{"compound": "Ac2GeF8", "space_group": "C2", "method": "hybrid DFT (HSE06)", "calculated energy gap [eV]": 5.84}
{"compound": "triclinic Ba4N4Ti", "space_group": "P-1", "method": "hybrid DFT (HSE06)", "calculated energy gap [eV]": 1.67}
{"compound": "K4NpPu3S8", "space_group": "R-3m", "method": "hybrid DFT (HSE06)", "calculated energy gap [eV]": 1.69}
{"compound": "hexagonal CaIr2", "space_group": "P6_3/mmc", "expt.": "CaIr2 (Fd-3m): band gap 0 eV (a metal, no gap)", "method": "DFT (r2SCAN)", "calculated energy gap [eV]": 0.00}